{"formula": "cubic Fr2MoCuI6", "sg": "Fm-3m", "case": "pressurized to 0.5 GPa", "xc": "HSE", "remark": "not the ground state; without LO-TO splitting", "highest phonon wavenumber at q = 0 (without LO–TO splitting) [cm⁻¹]": 174}
{"formula": "Ag2Cu2TiTe4", "sg": "I-42m", "xc": "HSE", "remark": "without LO-TO splitting", "highest phonon wavenumber at q = 0 (without LO–TO splitting) [cm⁻¹]": 277}
{"formula": "tetragonal MgAl2Se4", "sg": "I-42m", "case": "biaxially strained by -1.5% in the (001) plane", "xc": "GGA-PBEsol", "remark": "without LO-TO splitting", "highest phonon wavenumber at q = 0 (without LO–TO splitting) [cm⁻¹]": 422}
{"formula": "L12 Ag3Mg", "xc": "r²SCAN", "remark": "without LO-TO splitting", "highest phonon wavenumber at q = 0 (without LO–TO splitting) [cm⁻¹]": 217}
{"formula": "PdNi2InSb", "sg": "P3m1", "case": "at 2.5 GPa", "xc": "GGA-PBEsol", "remark": "without LO-TO splitting", "highest phonon wavenumber at q = 0 (without LO–TO splitting) [cm⁻¹]": 283}
{"formula": "tetragonal ScZr4NbSi4", "sg": "P4/m", "xc": "PET-OMat-S (machine-learned potential)", "remark": "without LO-TO splitting", "highest phonon wavenumber at q = 0 (without LO–TO splitting) [cm⁻¹]": 410}
{"formula": "orthorhombic VNiIrPt", "sg": "Pmmm", "xc": "GGA-PBEsol", "remark": "without LO-TO splitting", "highest phonon wavenumber at q = 0 (without LO–TO splitting) [cm⁻¹]": 238}
{"formula": "rhombohedral Be2Zn3Se4Te", "sg": "R3m", "xc": "PET-MAD-S 1.6 (machine-learned potential)", "remark": "without LO-TO splitting", "highest phonon wavenumber at q = 0 (without LO–TO splitting) [cm⁻¹]": 533}
{"formula": "tetragonal Y2CuAl", "sg": "P4/mmm", "xc": "HSE12s", "remark": "without LO-TO splitting", "highest phonon wavenumber at q = 0 (without LO–TO splitting) [cm⁻¹]": 248}
{"formula": "α′-gallium(III) sulfide", "sg": "Cc", "case": "uniaxially strained by -1% along [010]", "measured": "unstrained Ga2S3 (Cc): highest zone-centre phonon = 411 cm⁻¹ (powder, infrared spectroscopy)", "xc": "GGA-PBEsol", "remark": "without LO-TO splitting", "highest phonon wavenumber at q = 0 (without LO–TO splitting) [cm⁻¹]": 394}
{"formula": "In2Ga3BP6", "sg": "Pmm2", "xc": "GGA-PBEsol", "remark": "without LO-TO splitting", "highest phonon wavenumber at q = 0 (without LO–TO splitting) [cm⁻¹]": 602}
{"formula": "monoclinic CdBi2Te2Se2", "sg": "C2", "case": "same cell size and shape as CdIn2Te2Se2", "xc": "GGA-PBEsol", "remark": "without LO-TO splitting", "highest phonon wavenumber at q = 0 (without LO–TO splitting) [cm⁻¹]": 169}
{"formula": "orthorhombic WTi3N4", "sg": "Pmm2", "xc": "GGA-PBEsol", "remark": "without LO-TO splitting", "highest phonon wavenumber at q = 0 (without LO–TO splitting) [cm⁻¹]": 664}
{"formula": "Sr2Se3", "sg": "I41md", "xc": "r²SCAN", "remark": "without LO-TO splitting", "highest phonon wavenumber at q = 0 (without LO–TO splitting) [cm⁻¹]": 261}
{"formula": "tetragonal YPt2NiB", "sg": "P4/mmm", "xc": "PET-OMat-S (machine-learned potential)", "remark": "without LO-TO splitting", "highest phonon wavenumber at q = 0 (without LO–TO splitting) [cm⁻¹]": 482}
{"formula": "tetragonal SnGeSi4", "sg": "I-4m2", "xc": "GAM", "remark": "without LO-TO splitting", "highest phonon wavenumber at q = 0 (without LO–TO splitting) [cm⁻¹]": 462}